{"formula": "rhombohedral GeSiCSn", "sg": "R3m", "xc": "PBEsol", "density of states N(E) averaged over approximately E_F ± 0.2 eV [states/eV per atom]": 0.050}
{"formula": "monoclinic WO3", "sg": "P21/c", "xc": "PBEsol", "remark": "doubtful", "harmonic average of the effective mass of holes over crystal directions [m_e]": 1.848}
{"formula": "TaFe2", "sg": "P63/mmc", "xc": "LDA", "magnetic moment per atom [μ_B/atom]": 0.00}
{"formula": "monoclinic germanium carbide", "sg": "Pm", "xc": "r²SCAN", "atomic volume [Å^3/atom]": 12.5}
{"formula": "tetragonal PbSiS4", "sg": "P-4m2", "xc": "r²SCAN+rVV10", "atomic volume [Å^3/atom]": 23.8}
{"formula": "vanadium dioxide", "case": "atomically thin sheet, on the lattice of NbO2", "xc": "PBEsol", "computed band gap [eV]": 0.00}
{"formula": "tetragonal sodium aluminum niobium oxide (NaAlNb2O6)", "sg": "P4/mmm", "xc": "PBE", "density of states N(E) averaged over approximately E_F ± 0.2 eV [states/eV per atom]": 0.175}
{"formula": "MgZnO2", "sg": "P3m1", "case": "at 15 GPa", "xc": "HSE06+D3(BJ)-ATM", "computed smallest valence-to-conduction band gap at the same k-point [eV]": 3.758, "experiment": "MgZnO2 (alloy, P63mc): band gap 4.5 eV (film)"}
{"formula": "Ba2SrTi3O9", "sg": "Cm", "xc": "rigid-ion Morse (force field)", "remark": "doubtful", "G_Hill [GPa]": 89.23, "isotropic Young's modulus in the Voigt–Reuss–Hill (VRH) scheme [GPa]": 226.7, "ν_VRH": 0.270, "polycrystalline longitudinal sound velocity [km/s]": 7.038, "transverse acoustic velocity v_T in polycrystalline form [km/s]": 3.949, "Debye temperature Θ_D from the average sound velocity [K]": 562.7}
{"formula": "inverse spinel magnesium gallate", "sg": "Imma", "xc": "r²SCAN", "largest Ga–ligand distance in the first coordination shell [angstrom]": 2.014}
{"formula": "tetragonal cobalt nickel silicide (CoNiSi4)", "sg": "I41/amd", "xc": "PBE", "remark": "doubtful: it includes the strain energy of another functional's geometry", "formation energy [eV per atom]": -0.42}
{"formula": "orthorhombic Ge3SiO8", "sg": "Cmmm", "xc": "r²SCAN", "atomic volume [Å^3/atom]": 8.9}